Band gap: theory against experiment

La3Ni4Si4 (Immm): calculated: r²SCAN 0.00 eV; LDA 0.00 eV; GGA-PBE 0.00 eV | expt.: 0 eV (a metal, no gap)
Cr3Os (Pm-3n): calculated: GGA-PBE 0.00 eV; LDA 0.00 eV; GGA-PBEsol 0.00 eV | expt.: 0 eV (A15, a metal, no gap)
chalcopyrite CuBS2: calculated: r²SCAN 1.95 eV; PBE0 3.47 eV; GW (G₀W₀@r2SCAN) 2.43 eV | expt.: 3.61 eV (optical gap, at an unstated temperature, by diffuse reflectance, on a powder)
TlS (R-3m): calculated: HSE 0.00 eV; r²SCAN 0.00 eV; r2SCAN+rVV10 0.00 eV | expt.: 1.0 eV (optical gap, TlS II, α-NaFeO2 type, 298 K, metastable high-pressure phase, measured at ambient pressure; approximate, ±0.1 eV, optical absorption)